CdAlPSe in R3m | HSE (remark: without LO-TO splitting) | highest optical phonon frequency at Γ: 406 cm⁻¹
Sc₃S₂ in R-3m | LDA | cell volume per atom: 18.4 Å3/atom
RbCO₃ in R-3c, at the lattice parameters of CsCO₃ | TM (remark: doubtful: the average over energy may be far from the value at the Fermi level itself, and can even change the other way) | N(E) within ~0.2 eV of EF: 1.113 states/eV per atom
Pd4Ag3 in I4/mmm | PET-OMat-S (machine-learned potential) | E_f: -0.05 eV atom⁻¹
Al₄SnSiTe₂ in I-4 | PET-OMat-S (machine-learned potential) | Voigt–Reuss–Hill shear modulus: 24.38 GPa | VRH Young's modulus: 62.17 GPa | elastic modulus C11: 68.62 GPa | elastic modulus C12: 35.18 GPa | elastic modulus C13: 34.21 GPa | elastic modulus C33: 69.77 GPa
YTi2InC in P4/mmm | GGA-PBEsol | bulk modulus: 124 GPa
SnGe2Si5 in Pmm2, -3.6% biaxial strain in the (100) plane | PET-OMat-S (machine-learned potential) | cell volume per atom: 21.8 Å3/atom
Cu2CdSnTe4 in I-42m, +0.75% uniaxial strain along [100] | GGA-PBEsol | E(ε) − E(0): 0.154 meV/atom | applied uniaxial stress (σ > 0 for tension): 0.237 GPa
SrH₂PbO₂BrCl in Cm | r²SCAN (remark: without LO-TO splitting) | highest optical phonon frequency at Γ: 3766 cm⁻¹
SrMgSe2 in R-3m, +0.5% biaxial strain in the (0001) plane | HSE | computed energy gap: 3.14 eV
BeCd₂ZnS₄ in R3m | r²SCAN | E_f: -0.87 eV atom⁻¹
NaCd₂GaS₄ in I-42m | r²SCAN | average high-frequency dielectric constant: 4.829 | directionally averaged long-wavelength refractive index: 2.197 | refractive index difference ne − no: -0.012
Heusler MnCo₂Sn | LDA | N(E) within ~0.2 eV of EF: 0.341 states/eV per atom | Fermi velocity averaged over the Fermi surface: 5.057 10⁵ m/s | spin polarization near the Fermi level: 69.22 % | largest atomic spin magnetic moment: 3.015 μ_B [observed: ordered moment 3.6 μB (L2_1, for Mn)]
InGa3P3As in R3m | HSE | computed energy gap: 1.60 eV
VCl₂ (vanadium dichloride) in C2/m | LDA | cell volume per atom: 18.4 Å3/atom
Nb₃Rh in P4/mmm | r²SCAN | cell volume per atom: 16.8 Å3/atom [observed: Nb3Rh (Pm-3n): volume 16.73 Å³/atom (diffraction)]
K₃In₂Br₅ in I4/mmm, under +3.38% shear between [110] and [001] | BLYP | E(ε) − E(0): 0.744 meV/atom | shear stress: 0.181 GPa
CdZn3S3Te in P3m1 | HSE | computed energy gap: 0.35 eV
Pt₂AgAu₅ in I4/mmm, ε_[110] = -1%, uniaxial | r2SCAN+rVV10 | N(E) within ~0.2 eV of EF: 0.387 states/eV per atom
SrNiCuSi in R3m, at the lattice parameters of SrNiCuGa | GGA-PBEsol (remark: doubtful) | bare c-axis plasma frequency ωp,c: 1.765 eV | product of resistivity and electron mean free path along the c direction: 62.87 10⁻¹⁶ Ω m²
Sc₃InN₄ in I4/mmm, at 3 GPa | GGA-PBEsol | lowest ω_opt(Γ) (< 0 if imaginary): 171.4 cm⁻¹ | mean phonon thermal conductivity κph at a temperature of 300 K: 18.60 W m⁻¹ K⁻¹ | lattice thermal conductivity perpendicular to the c axis at room temperature: 19.60 W m⁻¹ K⁻¹ | c-axis lattice thermal conductivity at room temperature: 16.60 W m⁻¹ K⁻¹ | directionally averaged lattice thermal conductivity at room temperature without isotope scattering: 18.62 W m⁻¹ K⁻¹
TaMoAsP in Imm2 | HISS | N(E) within ~0.2 eV of EF: 0.269 states/eV per atom | Fermi velocity averaged over the Fermi surface: 6.256 10⁵ m/s
Mg₃CdS₄ in P-4m2 | PBEsol+SOC | lowest ω_opt(Γ) (< 0 if imaginary): 59.89 cm⁻¹
Au₂AgZn in P4mm | HSE | N(E) within ~0.2 eV of EF: 0.224 states/eV per atom | Fermi velocity averaged over the Fermi surface: 13.81 10⁵ m/s
WO₃ (tungstic oxide) in Pbcn, at 9 GPa | GGA-PBEsol (remark: without LO-TO splitting) | highest optical phonon frequency at Γ: 1074 cm⁻¹
InGaTe5 in I-4 | LDA (remark: doubtful) | me*: 0.17 m₀
Li2CaI4 in C2/m | evGW0@r2SCAN | computed energy gap: 6.66 eV
Pt₃Ag₂Cu in P-3m1, ε_[11-20] = +1%, uniaxial | r²SCAN | lowest ω_opt(Γ) (< 0 if imaginary): 32.18 cm⁻¹
HgPb₃Se₃Te in R3m | LDA | me*: 0.18 m₀
AlGa₃S₆ in P1 | GGA-PBEsol (remark: doubtful) | directional harmonic mean hole mass ⟨1/mh*⟩⁻¹: 0.786 m₀
LiScTe₂ in P3m1 | GGA-PBEsol (remark: without LO-TO splitting) | highest optical phonon frequency at Γ: 337 cm⁻¹
Mn₃Ge in P6₃/mmc | r2SCAN-L | cell volume per atom: 12.0 Å3/atom